Compound, Symmetry, Case, Theory, Remark, Result, expt.
W3Mo5, Fmmm, -, r2SCAN meta-GGA, -, electron-phonon coupling parameter 0.351; mean free path of electrons at 300 K 14.78 nm, -
monoclinic Pt₄Si₃Ge, Pm, "-3% uniaxial strain along [001], other dimensions held", HISS+SOC, -, calculated band-gap energy 0.00 eV, -
tetragonal YNi₂In₄, I4/mmm, -, DFT (PBEsol), -, volume per atom 19.0 Å^3/atom, -
hexagonal Sr₂PdAgP₂, P6̄m2, -, DFT (PBEsol), -, DOS within ~0.2 eV of E_F 0.224 states/eV per atom; G_VRH 39.06 GPa; Hill-averaged Young's modulus 99.47 GPa; C11 156.6 GPa; C12 73.53 GPa; C13 34.04 GPa, -
monoclinic P₂Te, P2₁/m, on the lattice of P2Se, DFT-LDA, -, DOS within ~0.2 eV of E_F 0.297 states/eV per atom, -
tetragonal Ag₂CuAsTe₄, I4̄, +2% biaxial strain in the (110) plane, r2SCAN meta-GGA, -, lowest q = 0 optical phonon frequency ν_opt (minus sign if imaginary) 25.37 cm-1, -
Ti4SiC2Sb, P-6m2, -, SevenNet-l3i5 (machine-learned potential), without LO-TO splitting, highest-frequency Γ mode without LO–TO splitting 555 cm-1, -
trigonal Ba₃In₃Ge₂SbO₁₄, P321, -, HSE06 hybrid DFT, -, calculated band-gap energy 4.27 eV, -
1T-hafnium(IV) sulfide, -, -, rVV10, -, lowest q = 0 optical phonon frequency ν_opt (minus sign if imaginary) 136.4 cm-1; mean phonon thermal conductivity κ_ph at a temperature of 300 K 10.37 W/m-K; phonon thermal conductivity κ_ph in the plane normal to c at 300 K 14.00 W/m-K; phonon thermal conductivity along the c-axis at 300 K 3.111 W/m-K; average lattice thermal conductivity of the isotopically pure crystal at 300 K 10.43 W/m-K, -
orthorhombic InGa₃Sb₄, Amm2, -, r2SCAN0, -, "calculated direct gap E_g,dir 1.170 eV", "Ga0.75In0.25Sb (alloy, F-43m): band gap 0.5 eV (polycrystal, 300 K, electrical and optical)"
B2PAs, I-42d, -3% uniaxial strain along [110], DFT (PBEsol), doubtful, average high-frequency dielectric constant 9.706; zero-frequency electronic refractive index (directional average) 3.115, -
tetragonal CuIn₄AlTe₈, P4̄2m, -, r2SCAN meta-GGA, -, ρ 5.412 g/cc; average nearest-neighbor distance 2.667 Å; lattice constant a 6.265 Å; cell length c 12.28 Å; Cu-site bond length averaged over the 4 nearest neighbours 2.596 Å, -
rhombohedral CaMnF₆, R3̄, -4.5% uniaxial strain along [0001], PBEsol+SOC, -, calculated band-gap energy 2.35 eV, -
LiYPtSn, F-43m, -, AM05, -, conduction-band effective mass 1.14 mₑ, -
monoclinic CoNiTe₄, P2/m, -, r2SCAN meta-GGA, -, DOS within ~0.4 eV of E_F 0.404 states/eV per atom, -
MnAu5, P-62m, -, HSE06 hybrid DFT, -, DOS within ~0.2 eV of E_F 0.263 states/eV per atom; near-E_F spin polarization -12.07 %; G_VRH 29.94 GPa; Hill-averaged Young's modulus 83.58 GPa; C11 183.8 GPa; C12 122.9 GPa, -
cubic PdGe (palladium monogermanide), P2₁3, -, HSE06 hybrid DFT, -, lowest q = 0 optical phonon frequency ν_opt (minus sign if imaginary) 58.16 cm-1, -
cubic TiRu₄Pt, F4̄3m, on the lattice of TiCo4Pt, DFT-LDA, -, DOS within ~0.2 eV of E_F 1.203 states/eV per atom, -
NiAs-type PtSn, P6₃/mmc, -, HSE06 hybrid DFT, -, lowest q = 0 optical phonon frequency ν_opt (minus sign if imaginary) 78.08 cm-1, -
rhombohedral HgHfBr₆, R3̄, -, r2SCAN0, -, calculated band-gap energy 3.43 eV, -
cubic MgZn₃S₄, P4̄3m, on the lattice of Zn3CdS4, HSE06 hybrid DFT, -, calculated band-gap energy 3.44 eV, "Zn0.75Mg0.25S (alloy, P63mc): band gap 3.95 eV (film, 300 K, optical transmission)"
trigonal Co₂AlGe₂, P3̄m1, +1% biaxial strain in the (0001) plane, r2SCAN meta-GGA, -, volume per atom 13.4 Å^3/atom, -
monoclinic Al₂SSe₂, C2/m, -, PET-MAD-S 1.6 (machine-learned potential), -, formation energy from the elements -1.03 eV atom⁻¹, -
tetragonal Ca₂La₄Pb₂ON, I4/mmm, -, PBEsol+SOC, -, DOS within ~0.2 eV of E_F 0.690 states/eV per atom, -
orthorhombic Fr₂CuAgO₄, Amm2, +1% uniaxial strain along [100], DFT (PBEsol), -, "elastic strain energy 0.889 meV atom⁻¹; σ (uniaxial, tension positive) 1.216 GPa", -
TiPtCoAl, F-43m, -, HSE06 hybrid DFT, not the ground state, DOS within ~0.2 eV of E_F 0.074 states/eV per atom; near-E_F spin polarization 98.98 %; G_VRH 97.92 GPa; Hill-averaged Young's modulus 249.8 GPa; C11 262.4 GPa; C12 147.1 GPa, -
trigonal YCuS₂, P3m1, -, DFT-LDA, -, volume per atom 18.9 Å^3/atom, YCuS2 (Pnma): volume 21.06 Å³/atom (diffraction)
tetragonal BeTe (beryllium telluride), P4₂/mnm, -, HSE06 hybrid DFT, -, calculated band-gap energy 2.69 eV, BeTe (F-43m): band gap 2.8 eV (indirect)
rhombohedral barium metatitanate, -, -, PET-OMAD-S (machine-learned potential), -, bulk modulus B_0 115 GPa, "bulk modulus 124 GPa (rhombohedral perovskite, 175 K, high-pressure neutron powder diffraction)"
tetragonal BaCuAlSi₂, I4̄m2, +0.8% uniaxial strain along [001], r2SCAN meta-GGA, -, volume per atom 19.9 Å^3/atom, -
orthorhombic GaAl₄N₅, Immm, -, DFT (PBEsol), without LO-TO splitting, highest-frequency Γ mode without LO–TO splitting 770 cm-1, -
RbK3Na4S4, I4mm, +5.4% shear strain between [100] and [001], r2SCAN meta-GGA, -, average nearest-neighbor distance 2.927 Å; shortest S–neighbor distance in the first coordination shell 2.766 Å; first-shell S bond distance (max.) 3.502 Å, -